Calculated properties

compound; symmetry; theory; result; experiment
Si3Al5; Cmmm, orthorhombic; r2SCAN; "calculated density 3.020 g/cm3; average nearest-neighbour interatomic distance 2.704 Å; a-axis lattice constant 7.544 Å; b 8.104 Å; lattice parameter c 3.942 Å; mean bond length between the Si site and its 12 nearest neighbours 2.775 Å"; -
BaYAgSe3; Cmcm, orthorhombic; r2SCAN; "calculated density 5.808 g/cm3; average nearest-neighbour interatomic distance 2.773 Å; a-axis lattice constant 4.274 Å; b 14.21 Å; lattice parameter c 10.75 Å; mean first-shell distance at the Se site 2.878 Å"; a = 4.239 Å (single crystal, 115 K, single-crystal X-ray diffraction, on the paper's own axes)
Cu2InAlTeSe3; P1, triclinic; r2SCAN; "calculated density 5.382 g/cm3; average nearest-neighbour interatomic distance 2.462 Å; a-axis lattice constant 5.804 Å; b 5.815 Å; lattice parameter c 7.075 Å; mean bond length between the Te site and its 4 nearest neighbours 2.628 Å"; -
MgHg2ZnS4; I-42m, tetragonal; HSE06; "calculated density 5.469 g/cm3; average nearest-neighbour interatomic distance 2.423 Å; a-axis lattice constant 5.740 Å; lattice parameter c 11.41 Å; mean bond length between the Mg site and its 4 nearest neighbours 2.462 Å"; -
ScVN2; R-3m; r2SCAN; "calculated density 5.270 g/cm3; average nearest-neighbour interatomic distance 2.113 Å; a-axis lattice constant 3.014 Å; lattice parameter c 14.89 Å; mean bond length between the V site and its 6 nearest neighbours 2.088 Å"; -
InTaO4; Cmmm, orthorhombic; PBEsol; "calculated density 8.039 g/cm3; average nearest-neighbour interatomic distance 2.006 Å; a-axis lattice constant 6.769 Å; b 6.995 Å; lattice parameter c 3.139 Å; mean bond length between the In site and its 6 nearest neighbours 2.156 Å"; -
CsRbCd2Sb2; P4mm, tetragonal; r2SCAN; "calculated density 5.270 g/cm3; average nearest-neighbour interatomic distance 3.240 Å; a-axis lattice constant 4.944 Å; lattice parameter c 8.854 Å; mean bond length between the Sb site and its 4 nearest neighbours 2.990 Å"; -
Sn2SeS; Pmc21, orthorhombic; r²SCAN+rVV10; "calculated density 5.573 g/cm3; average nearest-neighbour interatomic distance 2.662 Å; a-axis lattice constant 4.036 Å; b 4.533 Å; lattice parameter c 11.35 Å; mean bond length between the Sn site and its 3 nearest neighbours 2.703 Å"; -